Calculated properties

compound; space group; case; observed; method; remark; result
Al; -; -; volume = 16.41 Å³/atom (diffraction); DFT-PBE; -; V/N 16.5 Å3/atom
Al₃GaN₄; I-42m, #121; (100) in-plane biaxial strain of -4.5%, no out-of-plane cell relaxation; -; DFT-PBEsol; -; "strain energy 65.51 meV per atom; average in-plane stress (tensile positive) -23.76 GPa"
rock salt HfN; Fm-3m, #225; -; -; DFT (LDA); -; density of states within about 0.4 eV of the Fermi energy 0.291 states/eV per atom
Al₃NiAgIr; P4mm, #99; -; -; DFT-PBEsol; -; "density 8.886 g cm⁻³; average nearest-neighbour interatomic distance 2.560 Å; lattice parameter a 2.914 Å; unit-cell parameter c 9.677 Å; average Ag-site bond length (14 nearest neighbors) 2.906 Å"
rock-salt LiCl; Fm-3m; -; LiCl (Fm-3m): highest zone-centre phonon = 201 cm⁻¹ (film, far-infrared transmission); DFT-PBEsol; without LO-TO splitting; top zone-centre optical mode 209 cm⁻¹
Al₂Ru₃Ti; P-3m1, #164; -; -; DFT-r2SCAN; without LO-TO splitting; top zone-centre optical mode 349 cm⁻¹
CsCl-type RuSi; Pm-3m; -; -; DFT-PBEsol; -; V/N 12.3 Å3/atom
wulfenite (MoPbO₄); I4₁/a, #88; -; C44 = 26.7 GPa (wulfenite, 298 K), Poisson's ratio = 0.348 (298 K, Hill average from single-crystal elastic constants, ultrasonic pulse), longitudinal speed of sound = 3.74 km/s, transverse speed of sound = 1.876 km/s (298 K, Hill average from single-crystal elastic constants, ultrasonic pulse), Debye temperature = 190 K (from elastic constants); PET-OMAD-S (machine-learned potential); -; "C44 23.86 GPa; maximum zone-centre phonon frequency ω_max of the modelled cell 847.8 cm⁻¹; Poisson's ratio from the Hill-averaged bulk and shear moduli 0.342; v_L (polycrystal) 3.857 km/s; transverse acoustic velocity v_T in polycrystalline form 1.891 km/s; Debye temperature from elastic constants 257.9 K"